{"formula": "hexagonal scandium zinc telluride (Sc₆ZnTe₂)", "sg": "P-62m, No. 189", "case": "(10-10) face", "xc": "the study of a molecule's splitting in DFT (r²SCAN, on a path from the gas that only a learned potential relaxed)", "remark": "on (10−10)", "dissociative adsorption barrier of gas-phase H₂ (r2SCAN) [eV]": 0}
{"formula": "KLuMgSe3", "sg": "Cmcm", "xc": "HSEsol", "formation energy [eV/atom]": -1.70}
{"formula": "(110) cubic ordered Mg₀.₅Zn₀.₅Ag surface", "sg": "Fm-3m, No. 225", "xc": "RPBE", "remark": "relaxed again to a volume 8% larger than its try's", "RPBE-calculated hydrogen adsorption energy ΔE_H* [eV]": 0.21, "adsorption energy of OH calculated with the RPBE functional [eV]": -0.40, "H adsorption energy minus OH adsorption energy (RPBE) [eV]": 0.62}
{"formula": "Sr2ZnGe2O7", "sg": "P-421m", "xc": "DD-r²SCANH with spin-orbit coupling", "theoretical electronic band gap [eV]": 6.79, "experimental value": "band gap = 4.31 eV (powder, 295 K, diffuse reflectance)"}
{"formula": "(311) cubic Laves phase HfW₂ surface", "xc": "r²SCAN", "surface formation energy [J/m^2]": 3.25}
{"formula": "(331) cubic Ni-Pt compound Ni₇Pt surface", "sg": "Fm-3m, No. 225", "xc": "r²SCAN", "surface formation energy [J/m^2]": 2.29}
{"formula": "tetragonal Mg-Pt-In compound Mg₂Pt₃In", "sg": "P4/mmm, No. 123", "xc": "r²SCAN+rVV10", "remark": "with most of the surface rearranged", "average surface energy of the equilibrium crystal shape [J/m^2]": 1.371, "surface area fraction of the dominant form on the equilibrium crystal shape [%]": 71, "flatness of the Wulff construction": 1.13, "elongation ratio of the Wulff shape": 1, "particle sphericity from the Wulff construction": 0.92, "5 nm particle formation energy [eV/atom]": -0.568}
{"formula": "tetragonal barium vanadium oxide (Ba₃VO₅)", "sg": "I4/mcm, No. 140", "xc": "r²SCAN+U+rVV10", "bulk modulus B0 [GPa]": 82}